* BaCo2HfO6 [R-3c]: DFT-r2SCAN largest local spin magnetic moment μ_spin 2.900 Bohr magnetons
* Cd2MnZnTe4 [Cm], uniaxial strain ε = +3% along [100]: DFT-PBEsol largest local spin magnetic moment μ_spin 4.214 Bohr magnetons, strain energy 4.430 meV atom⁻¹, uniaxial stress (+ tensile, − compressive) 1.545 GPa
* Ag5CoF8 [R-3m]: DFT-r2SCAN largest local spin magnetic moment μ_spin 3.010 Bohr magnetons
* MnSe [Cmc2_1], uniaxial strain ε = -1% along [010]: DFT-PBEsol largest local spin magnetic moment μ_spin 3.913 Bohr magnetons, strain energy 0.259 meV atom⁻¹, uniaxial stress (+ tensile, − compressive) -0.264 GPa
* MgMnOSe [Pm]: DFT-PBE largest local spin magnetic moment μ_spin 3.898 Bohr magnetons
* Zr2VRu3Si3 [Amm2], -4.5% uniaxial strain along [100], other dimensions held: DFT-PBEsol (remark: doubtful) largest local spin magnetic moment μ_spin 0.202 Bohr magnetons
* tetragonal Sr3Ru2O7: DFT-PBEsol (remark: doubtful: two programs disagree under PBEsol) largest local spin magnetic moment μ_spin 1.166 Bohr magnetons
* NiGa2S4 [C2/m], uniaxial strain ε = +0.5% along [010]: TPSS largest local spin magnetic moment μ_spin 1.228 Bohr magnetons
* Cs2NaCr3F12 [R-3m]: DFT-r2SCAN largest local spin magnetic moment μ_spin 2.860 Bohr magnetons
* MoVO3F2 [Cmcm]: DFT-r2SCAN largest local spin magnetic moment μ_spin 2.470 Bohr magnetons
* FeLa2BiO6 [R-3], uniaxial strain ε = +1.6% along [1-100]: DFT-PBEsol largest local spin magnetic moment μ_spin 3.731 Bohr magnetons, strain energy 1.556 meV atom⁻¹, uniaxial stress (+ tensile, − compressive) 2.208 GPa
* Li3Ni2O2F3 [I4/mmm]: PBE+U largest local spin magnetic moment μ_spin 1.750 Bohr magnetons
* cubic SrVO3: DFT (LDA) (remark: doubtful) largest local spin magnetic moment μ_spin 0.113 Bohr magnetons
* Na4IrO4 [I4/m], uniaxial strain ε = -2.4% along [110]: DFT-PBE largest local spin magnetic moment μ_spin 1.621 Bohr magnetons, strain energy 1.929 meV atom⁻¹, uniaxial stress (+ tensile, − compressive) -1.787 GPa
* CsMnSnF7 [Cmcm]: PBE+U largest local spin magnetic moment μ_spin 4.690 Bohr magnetons
* La2NiO4 [Fmmm], +2.25% shear strain between [001] and [110]: DFT-r2SCAN largest local spin magnetic moment μ_spin 1.498 Bohr magnetons, strain energy 1.554 meV atom⁻¹, shear stress 1.651 GPa [experiment: unstrained La2NiO4 (P42/ncm): ordered moment 1.7 μB (for Ni, roughly)]
* SbNi6PO12 [F-43m]: DFT-r2SCAN largest local spin magnetic moment μ_spin 1.480 Bohr magnetons
* TlMnF4 [P-43m]: DFT-PBEsol largest local spin magnetic moment μ_spin 3.634 Bohr magnetons [experiment: TlMnF4 (phase not stated): ordered moment 3.13 μB (for Mn, 1.34 K, neutron powder diffraction)]
* MnIn2O4 [Fd-3m], (001) plane strained biaxially by -1.5%: DFT-PBE largest local spin magnetic moment μ_spin 3.972 Bohr magnetons, strain energy 3.285 meV atom⁻¹, mean biaxial stress (tension positive) -2.646 GPa
* CrFeBr6, 2D sheet: DFT-r2SCAN largest local spin magnetic moment μ_spin 3.889 Bohr magnetons
* CaCo2B2O7 [R3c]: PBE+U largest local spin magnetic moment μ_spin 3.040 Bohr magnetons
* GdLaCo4Ni6 [Pmmm]: PBE+U largest local spin magnetic moment μ_spin 6.990 Bohr magnetons
* MnCl2 [P-3m1], at the lattice parameters of TiCl2: HSEsol largest local spin magnetic moment μ_spin 4.417 Bohr magnetons
* CsKMnF6 [F-43m], at the lattice parameters of CsRbMnF6: DFT-r2SCAN largest local spin magnetic moment μ_spin 2.780 Bohr magnetons